Simulation summary

Formula, Symmetry, lab value, Theory, Remark, Result
AuZn2, No. 63, -, r²SCAN, -, net magnetization 0.00 μ_B/atom
diyttrium trisulfide, No. 12, "Y2S3 (P21/m): volume 23.57 Å³/atom (293 K, diffraction)", "PBEsol, at 300 K with vibrations", -, "finite-temperature volume V at room temperature (DFT-PBEsol, vibrations included) 25.23 Å³/atom"
ZrBeSi, I41md, -, r²SCAN, -, net magnetization 0.00 μ_B/atom
LaPd2SiP, I4mm, -, optB86b-vdW, -, volume 17.8 Å³/atom
BaNi2Si, No. 194, -, GGA-PBEsol, -, volume 19.2 Å³/atom
La4OTe4, No. 215, -, r2SCAN+rVV10, -, net magnetization 0.00 μ_B/atom
RuBi4Br2, No. 12, -, r2SCAN+rVV10, -, CBM effective mass 0.56 m₀
CsMn2P2, No. 139, -, "r2SCAN, from the Fermi surface", -, mean plasma energy ħω_p 1.63 eV
HgIn2Sn2, No. 11, -, r2SCAN+rVV10, -, width of the photon-energy interval showing hyperbolic behaviour 0.00 eV; chroma 1; L* 93; CIELAB red–green component 0.00; b* (yellowness/blueness) 1; lowest plasma energy E_p over electric-field directions 5.10 eV
Hg3Zn4, No. 166, -, r²SCAN, -, heat of formation 0.07 eV/atom
LiZrTe2, No. 194, -, r²SCAN, -, highest magnetic moment on any atom 0.51 μB; saturation magnetic polarisation J_s 0.11 T; absolute DOS spin polarization at E_F 38 %; min(E_non-FM) − E_FM 0.0 meV per magnetic atom
Sr3(BO3)2, R-3c, -, r2SCAN+rVV10, -, net magnetization 0.00 μ_B/atom
NbRu2Be, No. 225, -, PBEsol with the coupling to phonons, -, electronic heat capacity coefficient γ_el 9.11 mJ/(mol K²)
calcium indium oxide, No. 12, -, r²SCAN, -, volume 14.3 Å³/atom
CaCO3, P21, "CaCO3 (Pnma): highest zone-centre phonon 1575 cm⁻¹ (298 K, Raman spectroscopy)", r²SCAN, without LO-TO splitting, highest-frequency Γ mode without LO–TO splitting 1498 cm⁻¹
Mg3Ga2As4, No. 5, -, r2SCAN+rVV10, -, computed band-gap energy 1.32 eV
Ag2MnCl4, Cmmm, -, HSE06+D3, -, net magnetization 0.00 μ_B/atom
Li2PdNbO2, No. 187, -, r²SCAN, -, volume 11.7 Å³/atom
cubic zirconium oxide sulfide, -, -, "r2SCAN with independent particles and r2SCAN's gap, where absorption reaches 1 per μm", "by direct transitions alone, 0.65 eV above the indirect gap", photon energy at which the absorption coefficient reaches 1 μm⁻¹ 3.50 eV
tungsten sulfide tetrabromide, No. 79, "WSBr4 (P21/c): density 5.06 g/cm³ (single crystal, X-ray density, X-ray diffraction)", optB86b-vdW, -, mass density 4.87 g/cm3
Li2VO3, Imm2, -, r2SCAN+U, -, mass density 3.67 g/cm3
KBiO2, No. 15, -, HSE, -, heat of formation -1.32 eV/atom
BaSrMg4N4, No. 164, -, r²SCAN, -, net magnetization 0.00 μ_B/atom
CsLi2BaCl5, No. 123, -, r²SCAN, -, high-frequency dielectric constant ε_∞ 2.75